Computed values

crystal & symmetry & system & expt. & theory & result \\
\hline
tetragonal Nb-W compound NbW$_{2}$ & I4/mmm & - & - & revTPSS & V/N 16 Å^3/atom \\
2H-MoTe$_{2}$ & P6$_{3}$/mmc & -1% biaxial strain in the (0001) plane & unstrained MoTe2 (P63/mmc): smallest direct gap = 1.03 eV (room-temperature photoluminescence) & GW (G0W0 from PBE) & calculated lowest direct band-gap energy E$_{dir}$ 1.381 eV \\